Crystal & Symmetry & Functional & Remark & Net magnetic moment [μB per atom] & experiment \\
\hline
Sn$_{4}$Sb$_{3}$ & R-3m & DFT (r2SCAN) & - & 0.00 & - \\
LiCuMnSe2 & I-4 & hybrid DFT (HSE06) & - & 0.00 & - \\
Si$_{2}$O$_{2}$NF & Cc & optB86b-vdW & - & 0.00 & - \\
K$_{2}$Cu$_{2}$GeS$_{4}$ & P2/c & r2SCAN+rVV10 & - & 0.00 & - \\
pyrite-type IrTe$_{2}$ & - & DFT (r2SCAN) & - & 0.00 & - \\
Ra2LaPaO6 & R-3 & DFT (r2SCAN) & - & 0.00 & - \\
EuSe$_{2}$ & I4/mcm & r2SCAN+rVV10 & the magnetic order is undecided & 2.33 & saturation moment per atom 2.333 μB (tetragonal, single crystal, in a saturating field, 2 K, isothermal magnetisation) \\
Ta2W2Co3 & P6/mmm & DFT (r2SCAN) & - & 0.00 & - \\
Ca$_{3}$As$_{2}$ & R-3c & r2SCAN+rVV10 & - & 0.00 & - \\
Lu$_{2}$Co$_{2}$AlSi$_{3}$ & Cm & DFT (LDA) & - & 0.00 & - \\
La5Bi3Br & P63/mcm & DFT-PBE & - & 0.00 & - \\
Ta$_{5}$W$_{3}$PdSe & P4/nmm & DFT-PBE & - & 0.00 & - \\